ZB InP, +1.2% biaxial strain in the (001) plane by RPBE → orientationally averaged effective hole mass (harmonic average) 0.128 mₑ [measured: unstrained InP (F-43m): hole mass = 0.64 m_e (density-of-states)]
AsPPbRu (space group P3m1) by GGA-PBE → formation energy 0.1 eV per atom
As2Ge2Te5 (space group P-3m1), +2.4% biaxial strain in the (0001) plane, other dimensions held by rVV10 → calculated VBM–CBM gap 0.3 eV
HfS10Sn4 (space group P-3m1) by MACE-MPA-0+D3(BJ) (machine-learned potential) → formation energy -0.8 eV per atom
NbMo2WSe8 (space group Pmm2) by r2SCAN+D3(BJ) → distance from Mo to its farthest first-shell neighbor 2.540 angstrom
MgBi2HfO6 (space group R3) by AM05 (remark: doubtful) → orientationally averaged effective hole mass (harmonic average) 1.681 mₑ
SiGe (space group P3m1), -0.75% biaxial strain in the (0001) plane by mBJ → calculated direct band gap 1.747 eV
KO6YZr2 (space group P4/mmm) by MACE-MPA-0 (machine-learned potential) → atomic volume 14 Å³ per atom
BLiTe2 (space group P3m1) by DFT-LDA → mass per unit volume 5.123 g cm⁻³, mean nearest-neighbor separation 2.304 angstrom, cell parameter a 3.796 angstrom, c lattice constant 7.088 angstrom, average distance from the Te site to its first coordination shell 2.323 angstrom
rocksalt CaS (space group Fm-3m) by SevenNet-l3i5+D3(BJ) (machine-learned potential) → atomic volume 22 Å³ per atom [measured: volume = 23.03 Å³/atom (diffraction)]
ordered Ge2.5Si0.5N4 (space group F-43m), +3% uniaxial strain along [111] by HSE06@PBE → calculated direct band gap 2.965 eV
ordered Zr0.25Ti0.75O2 (space group P2/m), -3% biaxial strain in the (010) plane, other dimensions held by r²SCAN → wavenumber of the lowest-lying optical phonon at the Brillouin zone centre (negative if imaginary) 56.82 1/cm, mean high-frequency relative permittivity 6.362, static refractive index n(0) averaged over directions 2.522
Li2NbO6Ta (space group P4/m), at 6 GPa by GGA-PBE → atomic volume 11 Å³ per atom
Al2NP (space group R3m), -1.2% biaxial strain in the (0001) plane by TPSS → atomic volume 15 Å³ per atom
CdMgTe4Zn2 (space group P-4m2) by PBE+D3 → calculated direct band gap 1.413 eV
TaN (space group I41md), -1.5% biaxial strain in the (110) plane, other dimensions held by PET-OMat-S (machine-learned potential) → E_strained − E_unstrained 13.29 meV per atom, mean biaxial stress (tension positive) -13.31 GPa